AuCu3-type GdSn3: calculated and measured properties

Volume
- lab: 25.46 Å³/atom (diffraction)
- calculated, r2SCAN meta-GGA: 26.02 Å³/atom
- calculated, DFT (PBE): 26.51 Å³/atom

Formation energy
- lab: -49.65 kcal/mol, or -0.5383 eV/atom (formation enthalpy, AuCu3 type)
- lab: -48.78 kcal/mol, or -0.5288 eV/atom (formation enthalpy, AuCu3 type, 298 K, DTA)
- calculated, r2SCAN meta-GGA: -0.42 eV/atom
- calculated, DFT (PBE): -0.48 eV/atom